Crystal; Space group; System; measured; Functional; Remark; Result
RbYSe2; R-3m; -; -; HSEsol; -; ΔEf -2.0 eV per atom
Li2P2S6; C2/m, #12; -; -; r²SCAN; -; ΔEf -0.7 eV per atom
Th2Ti2Sb2O3; I4/mmm, #139; -; -; r²SCAN; -; "ρ 8.59 g/cc; energy above the lowest-energy combination of other phases 93 meV atom⁻¹; atomisation energy per atom 6.23 eV per atom; DOS at the Fermi level 0.56 per eV per atom"
calcium gold antimonide Ca2AuSb; Fm-3m, #225; -; -; r²SCAN; -; net magnetization 0.0 Bohr magnetons per atom
lithium cobalt sulfide Li3Co4S8; P-3m1, #164; -; -; r²SCAN; -; calculated band gap 0.0 eV
manganese indium oxide Mn7InO12; Im-3, #204; -; -; r²SCAN; -; "largest local moment 3.34 μB; magnetic polarization J 1.57 T; absolute spin polarisation at the Fermi level 31 %; energy of the lowest non-ferromagnetic order relative to the ferromagnetic state 53 meV per magnetic atom"
intermetallic LaPt2Sn2; P21/m, #11; -; -; r²SCAN; -; "ρ 10.51 g/cc; energy above the lowest-energy combination of other phases 152 meV atom⁻¹; atomisation energy per atom 5.20 eV per atom; DOS at the Fermi level 0.40 per eV per atom"
intermetallic Co2RhPt2; I4mm, #107; -; -; r²SCAN; -; cell volume per atom 13 Å^3/atom
B20 NiSi; P213; -; NiSi (Pnma): volume 12.09 Å³/atom (diffraction); r²SCAN; -; cell volume per atom 11 Å^3/atom
calcium iron silicide CaFe2Si2; I4/mmm, #139; -; -; r²SCAN; -; net magnetization 0.0 Bohr magnetons per atom
copper mercury gallium selenide CuHgGaSe3; C2221, #20; -; -; r²SCAN; -; net magnetization 0.0 Bohr magnetons per atom
sodium uranium fluoride Na3UF8; I4/mmm, #139; -; -; r²SCAN; the magnetic order is undecided; "largest local moment 0.86 μB; magnetic polarization J 0.07 T; energy of the lowest non-ferromagnetic order relative to the ferromagnetic state 0.0 meV per magnetic atom"
lutetium indium iridium sulfide LuInIr2S6; R3, #146; -; -; HSE; -; calculated band gap 1.8 eV
rubidium niobate; P4/mbm, #127; -; -; r²SCAN+rVV10; -; incompressibility 109 GPa
copper cobalt chromium sulfide CuCoCr4S8; F-43m, #216; -; -; r²SCAN linear response, Monte Carlo; -; linear-response Curie temperature TC 339 K
scandium tin tantalum oxide ScSn2TaO6; Pc, #7; -; -; r²SCAN+rVV10; -; ΔEf -2.6 eV per atom
barium cobalt niobium oxide Ba4CoNbO8; Cmmm, #65; -; -; r²SCAN; -; ΔEf -2.8 eV per atom
half-Heusler HfRhSb; F-43m; -; -; r²SCAN; -; ΔEf -1.1 eV per atom
intermetallic GdGaAl; P63/mmc, #194; -; -; r²SCAN; -; incompressibility 69 GPa
Cu2O(SeO4); C2/c, #15; -; -; r²SCAN; -; "ρ 5.14 g/cc; energy above the lowest-energy combination of other phases 67 meV atom⁻¹; atomisation energy per atom 3.71 eV per atom"
cobalt vanadium sulfide CoV2S4; C2/m, #12; -; -; r²SCAN; -; "largest local moment 2.25 μB; magnetic polarization J 0.10 T; absolute spin polarisation at the Fermi level 100 %; energy of the lowest non-ferromagnetic order relative to the ferromagnetic state -49 meV per magnetic atom"
Li3GaP2; Cmce; -; Li3GaP2 (fluorite type): density 2.48 g/cm³; r²SCAN+rVV10; -; "ρ 2.60 g/cc; energy above the lowest-energy combination of other phases -39 meV atom⁻¹; atomisation energy per atom 3.24 eV per atom"
LuTi2B2O; Cmmm, #65; -; -; GGA-PBE; -; cell volume per atom 11 Å^3/atom
magnesium thiogallate; I-4, #82; -; -; r²SCAN+rVV10; -; net magnetization 0.0 Bohr magnetons per atom
zirconium iron phosphide ZrFe2P2; I4/mmm, #139; spin-unpolarized; -; r²SCAN; -; cell volume per atom 13 Å^3/atom
thallium iron chloride TlFeCl6; R-3, #148; -; -; r²SCAN+U+rVV10; -; ΔEf -0.9 eV per atom
BaCaCl2F2; P4mm, #99; -; -; HSE; -; calculated band gap 6.5 eV
intermetallic LaZn2Al2; I4/mmm, #139; -; volume 20.29 Å³/atom (diffraction); r²SCAN; -; cell volume per atom 20 Å^3/atom
(CH4O)(Cl2); P21, #4; -; -; r²SCAN+D4; -; "ρ 1.46 g/cc; energy above the lowest-energy combination of other phases 339 meV atom⁻¹"
lanthanum platinum silicide LaPtSi; I41md, #109; -; -; r²SCAN; -; "ρ 9.02 g/cc; energy above the lowest-energy combination of other phases -79 meV atom⁻¹; atomisation energy per atom 6.01 eV per atom; DOS at the Fermi level 0.63 per eV per atom"
zirconium manganese germanide ZrMn6Ge6; Immm, #71; -; ZrMn6Ge6 (P6/mmm): volume 14.27 Å³/atom (diffraction); r²SCAN; -; cell volume per atom 14 Å^3/atom
Hf2BN; Fd-3m, #227; -; -; the learned potential PET-MAD (at r²SCAN's structures); -; "formation energy calculated with a machine-learned force field (MLFF) -1.284 eV per atom; MLIP energy relative to the mixture or to the other trial 96 meV atom⁻¹; machine-learned force field (MLFF) pressure in the DFT-optimised unit cell 1 GPa"